Simulation summary

* LiNi12O13 (#148), double counting: following, bands: r2scan, kelvin: 600, wavelength: 5000: r²SCAN+DMFT at 600 K with no U on the anions paramagnetic gap from the DMFT optics calculation 0.0 eV, reflectivity at 5000 nm (DMFT) 70 %, DMFT absorption coefficient at 5000 nm 12.2 per μm, ratio of DMFT to DFT optical spectral weight up to 0.5 eV 6 %, α_sol (flat surface, DMFT) 86 %, DMFT-calculated visible light transmission (VLT) through a 10 nm metal layer 87 %
* ZnPd3O7 (#148): r²SCAN cell volume per atom 11.7 Å^3/atom
* BaSrCeO4 (#26): r²SCAN cell volume per atom 17.5 Å^3/atom
* HfTi2Nb3(151) surface (#65): PBEsol γ_surf 2.20 J m⁻²
* CaTh3C6 (#161): r²SCAN bulk modulus B 102 GPa
* BaGeSb2 (I-42d): HSE06+D3 density ρ 5.87 g/cm^3, energy relative to competing phases 173 meV per atom
* B2O3 (#206): r²SCAN cell volume per atom 17.7 Å^3/atom; vs observed: B2O3 (P3121): volume 9.05 Å³/atom (diffraction)
* ScAlO3 (C2/m): r²SCAN+rVV10 net spin moment 0.00 Bohr magnetons per atom
* KZnAs(0001) surface (#187): r²SCAN+rVV10 γ_surf 0.56 J m⁻²
* Bi2CdTe4 (R-3m), temperature: 600, bands: hse06, doping: 19: Boltzmann transport at a constant relaxation time (r²SCAN's bands fitted to HSE06's, with spin-orbit coupling) thermoelectric power from the band structure alone for 10¹⁹ electrons/cm³ at 600 K -177 uV/K, conductivity mass of electrons (n = 10¹⁹ cm⁻³, T = 600 K) 0.20 m_0, electron Fermi-surface complexity factor (carrier density 10¹⁹ cm⁻³, T = 600 K) 1.0, n-type PF_max (600 K, τ = 10 fs) 21.3 μW/(cm K²), maximum n-type power factor along the best axis at 600 K (τ = 10 fs) 24.3 μW/(cm K²), n-type power factor anisotropy at 600 K (best-axis peak over worst-axis value at the same doping) 1.0
* WNiB (#62): r²SCAN net spin moment 0.00 Bohr magnetons per atom
* AlWO4(11-1) surface (#12): r²SCAN γ_surf 1.65 J m⁻²